DFT results

* CaCl2-type CaBr2 (Pnnm): MS2 a 6.596 Å, unit-cell edge length b 6.925 Å, lattice parameter c 4.352 Å; vs experimental value: a = 6.584, b = 6.871, c = 4.342 Å (diffraction, on the paper's own axes)
* Hg3AsS4Br (P63mc, no. 186): AM05 a 7.442 Å, lattice parameter c 10.073 Å; vs experimental value: a = 7.437, c = 9.347 Å (single crystal, 293 K, single-crystal X-ray diffraction)
* manganese phosphorus triselenide (MnPSe3) (R-3, no. 148): r²SCAN a 6.387 Å, lattice parameter c 20.963 Å; vs experimental value: a = 6.38 Å
* rock salt lanthanum monoselenide (Fm-3m, no. 225): HSE06 a 6.064 Å; vs experimental value: a = 6.063 Å (X-ray diffraction)
* scacchite (manganese(II) chloride): GGA-PBEsol a 3.611 Å, lattice parameter c 18.782 Å; vs experimental value: a = 3.706, c = 17.569 Å (CdCl2 type (C19), 298 K, X-ray powder diffraction)
* monoclinic boron sulfide: PBE+D3 a 3.924 Å, unit-cell edge length b 10.715 Å, lattice parameter c 18.663 Å, ∠(a, c) 98.08 degrees
* trigonal magnesium bismuthide: GGA-PBEsol a 4.660 Å, lattice parameter c 7.339 Å; vs experimental value: a = 4.653, c = 7.39 Å (trigonal A-type rare earth oxide structure, powder XRD)
* CsCl-type ScAg: revTPSS a 3.395 Å; vs experimental value: a = 3.412 Å (experimental lattice constant quoted from earlier work)
* B2 NiGa (Pm-3m, no. 221): OFR2 a 2.872 Å; vs experimental value: a = 2.89 Å (CsCl type)
* rock salt barium telluride: r²SCAN a 7.065 Å; vs experimental value: a = 6.99 Å (rock-salt, 298 K)
* full-Heusler Ru2VGe: rev-vdW-DF2 a 5.994 Å
* lanthanum nickel oxide (LaNiO2) (P4/mmm, no. 123): r²SCAN+D3 a 3.943 Å, lattice parameter c 3.342 Å; vs experimental value: a = 3.958, c = 3.363 Å (infinite-layer tetragonal, 300 K, powder XRD)
* 3R-copper indium oxide: rVV10 a 3.366 Å, lattice parameter c 17.561 Å; vs experimental value: a = 3.292, c = 17.388 Å (delafossite)
* trichromium silicide (Cr3Si) (Pm-3n, no. 223): LDA a 4.427 Å; vs experimental value: a = 4.56 Å (cubic)
* NiNb2O6 (Pbcn): r²SCAN0 a 14.019 Å, unit-cell edge length b 5.660 Å, lattice parameter c 4.992 Å; vs experimental value: a = 14.023, b = 5.677, c = 5.018 Å (columbite, orthorhombic, 300 K, Pbcn setting, powder XRD, on the paper's own axes)
* intermetallic LaTi2Al20 (Fd-3m, no. 227): GGA-PBEsol a 14.642 Å; vs experimental value: a = 14.771 Å (298 K, diffraction)
* chalcopyrite copper aluminum disulfide (I-42d, no. 122): HSEsol a 5.280 Å, lattice parameter c 10.417 Å; vs experimental value: a = 5.323 Å
* Mn5Si3-type Zr5Si3 (P63/mcm, no. 193): r²SCAN+D3 a 7.960 Å, lattice parameter c 5.538 Å; vs experimental value: a = 7.885 Å (hexagonal)
* BaGa2Si2O8 (C2/c, no. 15): LDA a 13.333 Å, unit-cell edge length b 13.101 Å, lattice parameter c 8.628 Å, ∠(a, c) 100.85 degrees
* TlAsS2 (P21/c): AM05 a 6.185 Å, unit-cell edge length b 11.400 Å, lattice parameter c 12.568 Å, ∠(a, c) 105.16 degrees
* eta-AuSn4 (Ccce, no. 68): rVV10 a 6.649 Å, unit-cell edge length b 12.219 Å, lattice parameter c 6.706 Å; vs experimental value: a = 6.547, b = 11.757, c = 6.496 Å (X-ray diffraction, on the paper's own axes)
* orthorhombic cesium lead bromide: optB86b-vdW (remark: it relaxed far from the starting structure) a 8.501 Å, unit-cell edge length b 11.776 Å, lattice parameter c 7.847 Å; vs experimental value: a = 5.874 Å (perovskite, on the paper's own axes)
* rutile ruthenium dioxide: GGA-PBEsol a 4.468 Å; vs experimental value: a = 4.51, c = 3.11 Å (tetragonal)
* bismuth oxyselenide (Bi2O2Se) (I4/mmm, no. 139): GGA-PBEsol a 3.875 Å, lattice parameter c 12.158 Å; vs experimental value: a = 3.886, c = 12.207 Å (high-resolution X-ray diffraction)